Simulation summary

* InSbS3, sheet, on the lattice of InSbSe3: MACE-MPA-0 (machine-learned potential) (remark: without LO-TO splitting) highest phonon wavenumber at q = 0 (without LO–TO splitting) 291 1/cm
* zinc germanium nitride (space group Ima2, orthorhombic): PET-MAD-S 1.6 (machine-learned potential) (remark: without LO-TO splitting) highest phonon wavenumber at q = 0 (without LO–TO splitting) 888 1/cm [lab value: ZnGeN2 (Pna21): highest zone-centre phonon 785.9 cm⁻¹ (single crystal, polarized micro-Raman)]
* VTaK2O6 (space group P4/mmm, tetragonal), with the lattice vectors of K2TaNbO6: MACE-MPA-0 (machine-learned potential) (remark: without LO-TO splitting) highest phonon wavenumber at q = 0 (without LO–TO splitting) 627 1/cm
* Mo5W3N8 (space group P3m1, trigonal): PET-OMat-S (machine-learned potential) (remark: without LO-TO splitting) highest phonon wavenumber at q = 0 (without LO–TO splitting) 624 1/cm
* Sn2Ge3SiN8 (space group C2, monoclinic): MACE-MPA-0+D3(BJ) (machine-learned potential) (remark: without LO-TO splitting) highest phonon wavenumber at q = 0 (without LO–TO splitting) 792 1/cm
* CrB-type nickel monoboride, -0.75% axial strain in the [001] direction: DFT (PBEsol) (remark: without LO-TO splitting) highest phonon wavenumber at q = 0 (without LO–TO splitting) 800 1/cm
* hcp aluminum: PET-OMAD-S (machine-learned potential) (remark: without LO-TO splitting) highest phonon wavenumber at q = 0 (without LO–TO splitting) 305 1/cm
* Zn2NiTi (space group Fm-3m, cubic): DFT (PBE) (remark: without LO-TO splitting) highest phonon wavenumber at q = 0 (without LO–TO splitting) 276 1/cm
* hexagonal zinc(II) selenide, +2% (0001) biaxial strain: DFT (PBEsol) (remark: without LO-TO splitting) highest phonon wavenumber at q = 0 (without LO–TO splitting) 211 1/cm [lab value: unstrained ZnSe (zincblende, F-43m): highest zone-centre phonon 207 cm⁻¹ (Raman scattering)]
* B4N3P (space group P-6m2, hexagonal): DFT (LDA) (remark: without LO-TO splitting) highest phonon wavenumber at q = 0 (without LO–TO splitting) 1680 1/cm
* tantalum diarsenide (space group P6222, hexagonal): DFT (PBEsol) (remark: without LO-TO splitting) highest phonon wavenumber at q = 0 (without LO–TO splitting) 208 1/cm [lab value: TaAs2 (monoclinic, C2/m): highest zone-centre phonon 286.3 cm⁻¹ (single crystal, 10 K, polarized Raman scattering)]
* BST50 (space group Cm, monoclinic), +4.5% (001) biaxial strain: DFT (r2SCAN) (remark: without LO-TO splitting) highest phonon wavenumber at q = 0 (without LO–TO splitting) 749 1/cm
* GaAlIn2P3As (space group Cm, monoclinic): DFT (PBEsol) (remark: without LO-TO splitting) highest phonon wavenumber at q = 0 (without LO–TO splitting) 420 1/cm
* hcp elemental silver, (10-10) plane strained biaxially by +2.4%, remaining dimensions unchanged: EAM (force field) (remark: without LO-TO splitting) highest phonon wavenumber at q = 0 (without LO–TO splitting) 143 1/cm
* CsSe2O6 (space group Fd-3m, cubic): r²SCAN+D4 (remark: without LO-TO splitting) highest phonon wavenumber at q = 0 (without LO–TO splitting) 545 1/cm
* SnGeO4 (space group Cmmm), +3.6% shear strain between [001] and [010]: rigid-ion Morse (force field) (remark: without LO-TO splitting) highest phonon wavenumber at q = 0 (without LO–TO splitting) 919 1/cm
* ZnBeS2 (space group R3m, rhombohedral), +3% (0001) biaxial strain: DFT (PBEsol) (remark: without LO-TO splitting) highest phonon wavenumber at q = 0 (without LO–TO splitting) 569 1/cm
* BiAg4 (space group Ccce, orthorhombic): MACE-MPA-0 (machine-learned potential) (remark: without LO-TO splitting) highest phonon wavenumber at q = 0 (without LO–TO splitting) 151 1/cm
* NbRb3Se4 (space group I-42m, tetragonal): PET-OMat-S (machine-learned potential) (remark: without LO-TO splitting) highest phonon wavenumber at q = 0 (without LO–TO splitting) 304 1/cm
* TaBiSr2O6 (space group Amm2, orthorhombic): MACE-MPA-0 (machine-learned potential) (remark: without LO-TO splitting) highest phonon wavenumber at q = 0 (without LO–TO splitting) 827 1/cm
* IrMoSi (space group F-43m, cubic): PET-OMat-S (machine-learned potential) (remark: without LO-TO splitting) highest phonon wavenumber at q = 0 (without LO–TO splitting) 289 1/cm
* rutile-type zirconium dioxide, +0.5% (001) biaxial strain: DFT (PBEsol) (remark: without LO-TO splitting) highest phonon wavenumber at q = 0 (without LO–TO splitting) 760 1/cm [lab value: unstrained ZrO2 (monoclinic, P21/c): highest zone-centre phonon 753 cm⁻¹ (powder, Raman spectroscopy)]
* AlRu2Mo (space group Fm-3m, cubic), at 3 GPa: PET-OMat-S (machine-learned potential) (remark: without LO-TO splitting) highest phonon wavenumber at q = 0 (without LO–TO splitting) 308 1/cm
* hexagonal-diamond germanium (space group P63/mmc, hexagonal), at 4.5 GPa: optB88-vdW (remark: without LO-TO splitting) highest phonon wavenumber at q = 0 (without LO–TO splitting) 295 1/cm [lab value: Ge (4-layer polytype, P63/mmc) at ambient pressure: highest zone-centre phonon 299 cm⁻¹ (powder, Raman)]
* Mo2W (space group P-3m1, trigonal), -1.5% axial strain in the [0001] direction: EAM (force field) (remark: without LO-TO splitting) highest phonon wavenumber at q = 0 (without LO–TO splitting) 254 1/cm
* ScAl3C3 (space group P63/mmc): DFT (LDA) (remark: without LO-TO splitting) highest phonon wavenumber at q = 0 (without LO–TO splitting) 801 1/cm
* Ga8P7Sb (space group Cm): GFN1-xTB (tight binding) (remark: without LO-TO splitting) highest phonon wavenumber at q = 0 (without LO–TO splitting) 338 1/cm
* 3C-SiC (space group F-43m), -1.5% uniaxial strain along [001], other dimensions held: MEAM (force field) (remark: without LO-TO splitting) highest phonon wavenumber at q = 0 (without LO–TO splitting) 1158 1/cm [lab value: unstrained SiC (3C (zinc blende), F-43m): highest zone-centre phonon 797.5 cm⁻¹ (292 K, FTIR reflectance)]
* AlRuLa2O6 (space group Fm-3m, cubic): DFT (LDA) (remark: without LO-TO splitting) highest phonon wavenumber at q = 0 (without LO–TO splitting) 842 1/cm
* PdCo4Mn5 (space group P4/m, tetragonal): MACE-MPA-0 (machine-learned potential) (remark: without LO-TO splitting) highest phonon wavenumber at q = 0 (without LO–TO splitting) 270 1/cm
* rutile titania (space group P42/mnm, tetragonal): PET-OMat-S (machine-learned potential) (remark: without LO-TO splitting) highest phonon wavenumber at q = 0 (without LO–TO splitting) 769 1/cm [lab value: highest zone-centre phonon 826 cm⁻¹ (rutile, Raman)]
* GeSe, sheet: PET-OMAD-S (machine-learned potential) (remark: without LO-TO splitting) highest phonon wavenumber at q = 0 (without LO–TO splitting) 229 1/cm